| crystal | symmetry | theory | remark | result | lab value |
|---|---|---|---|---|---|
| As<sub>2</sub>Hf<sub>3</sub>Ni<sub>4</sub>Sb<sub>2</sub> | I-42m | r2SCAN | - | ∂E<sub>g</sub>/∂p 1.3 meV/GPa; calculated band gap volume deformation potential -0.16 eV; calculated direct-gap volume deformation potential a<sub>V</sub> -0.10 eV; K 126 GPa | - |
| vaterite-type BErO<sub>3</sub> | C2/c | r2SCAN | 4f levels left out | ∂E<sub>g</sub>/∂p 24.6 meV/GPa; calculated band gap volume deformation potential -4.58 eV; calculated direct-gap volume deformation potential a<sub>V</sub> -4.73 eV; K 186 GPa | - |
| NaO<sub>6</sub>ScSi<sub>2</sub> | C2/c | r2SCAN | - | ∂E<sub>g</sub>/∂p 33.8 meV/GPa; calculated band gap volume deformation potential -3.71 eV; calculated direct-gap volume deformation potential a<sub>V</sub> -3.68 eV; K 110 GPa | - |
| C<sub>8</sub>H<sub>16</sub>CaO<sub>9</sub>P<sub>2</sub> | C2/c | r2SCAN+rVV10 | - | ∂E<sub>g</sub>/∂p -28.9 meV/GPa; calculated band gap volume deformation potential 0.65 eV; calculated direct-gap volume deformation potential a<sub>V</sub> 0.67 eV; K 22.4 GPa | - |
| BaO<sub>8</sub>P<sub>2</sub>Zn<sub>2</sub> | P2<sub>1</sub>/c | r2SCAN | - | ∂E<sub>g</sub>/∂p 53.8 meV/GPa; calculated band gap volume deformation potential -3.25 eV; calculated direct-gap volume deformation potential a<sub>V</sub> -3.28 eV; K 60.5 GPa | - |
| Cu<sub>3</sub>Se<sub>2</sub>Te<sub>2</sub>V | Cmm2 | r2SCAN | - | ∂E<sub>g</sub>/∂p -7.8 meV/GPa; calculated band gap volume deformation potential 0.29 eV; calculated direct-gap volume deformation potential a<sub>V</sub> -0.21 eV; K 36.9 GPa | - |
| Ba2TaO3N | Immm | r2SCAN | - | ∂E<sub>g</sub>/∂p -8.1 meV/GPa; calculated band gap volume deformation potential 0.98 eV; calculated direct-gap volume deformation potential a<sub>V</sub> 0.98 eV; K 121 GPa | - |
| C11H14OS | P-1 | r2SCAN+rVV10 | - | ∂E<sub>g</sub>/∂p -108 meV/GPa; calculated band gap volume deformation potential 1.16 eV; calculated direct-gap volume deformation potential a<sub>V</sub> 1.43 eV; K 10.8 GPa | - |
| Ruddlesden-Popper NaO<sub>4</sub>TiY | Pbcm | r2SCAN | - | ∂E<sub>g</sub>/∂p 26.8 meV/GPa; calculated band gap volume deformation potential -3.19 eV; calculated direct-gap volume deformation potential a<sub>V</sub> -3.19 eV; K 119 GPa | - |
| O<sub>8</sub>W<sub>2</sub>Zr | P2<sub>1</sub>3 | r2SCAN | - | ∂E<sub>g</sub>/∂p 17.1 meV/GPa; calculated band gap volume deformation potential -1.71 eV; calculated direct-gap volume deformation potential a<sub>V</sub> -1.81 eV; K 99.9 GPa | bulk modulus = 74.5 GPa (alpha, cubic, 300 K, resonant ultrasound) |
| FeO<sub>6</sub>RhTe | P4<sub>2</sub>nm | r2SCAN+U | - | ∂E<sub>g</sub>/∂p 22.6 meV/GPa; calculated band gap volume deformation potential -4.87 eV; calculated direct-gap volume deformation potential a<sub>V</sub> -4.87 eV; logarithmic derivative of the magnetic moment with respect to volume 0.06; K 216 GPa | - |
| half-Heusler PtSbY | - | r2SCAN | - | ∂E<sub>g</sub>/∂p 73.2 meV/GPa; calculated band gap volume deformation potential -7.87 eV; calculated direct-gap volume deformation potential a<sub>V</sub> -7.87 eV; K 108 GPa | - |